Calculated properties

Crystal  Space group  Case  Method  Remark  Result  observed
WHfN2  P-6  +2.25% biaxial strain in the (0001) plane  PET-MAD-S 1.6 (machine-learned potential)  -  energy relative to the unstrained cell 20.14 meV/atom; mean in-plane stress, positive in tension 12.25 GPa  -
CrCuNI  R3m  at 4 GPa  r²SCAN+rVV10  not the ground state  net moment 0.8 μB/atom  -
ordered WSi1.5Ge0.5  Amm2  +2.4% biaxial strain in the (001) plane  r²SCAN  -  volume 14 Å³/atom  -
NbTiSe2Te2  Pm  -  MACE-MPA-0 (machine-learned potential)  without LO-TO splitting  top optical phonon 272 cm-1  -
YLaN2  C2/m  -  GGA-PBEsol  doubtful: the gap is so narrow that the bands may be crossed or inverted  computed smallest direct gap 0.122 eV  -
beta-SnSe  Cmcm  -2% uniaxial strain along [100]  DFT-LDA  -  volume 25 Å³/atom  unstrained SnSe (Fm-3m): volume 27.27 Å³/atom (diffraction)
TlKPb2I6  P4/mmm  -  r²SCAN  doubtful: it includes the strain energy of another functional's geometry  energy of formation -1.0 eV/atom  -
SnCdPtCa  Amm2  -1.5% biaxial strain in the (010) plane  MACE-MPA-0 (machine-learned potential)  -  energy relative to the unstrained cell 2.606 meV/atom; mean in-plane stress, positive in tension -1.265 GPa  -
In3Sc2YN6  P3m1  -  PET-OMAD-S (machine-learned potential)  -  bulk modulus 178 GPa  -
InAlAsBi  P3m1  -  PET-MAD-S 1.6 (machine-learned potential)  -  shear modulus (Hill average) 23.40 GPa; Young's modulus (Hill average) 60.68 GPa; elastic constant C11 84.67 GPa; elastic constant C12 37.21 GPa; elastic constant C13 24.75 GPa; elastic constant C33 104.7 GPa  -
VNb4Si  P4/mcc  -  GGA-PBEsol  -  volume 17 Å³/atom  -
Ga2Li3Ag3  P-6m2  -  MACE-MPA-0 (machine-learned potential)  -  bulk modulus 52 GPa  -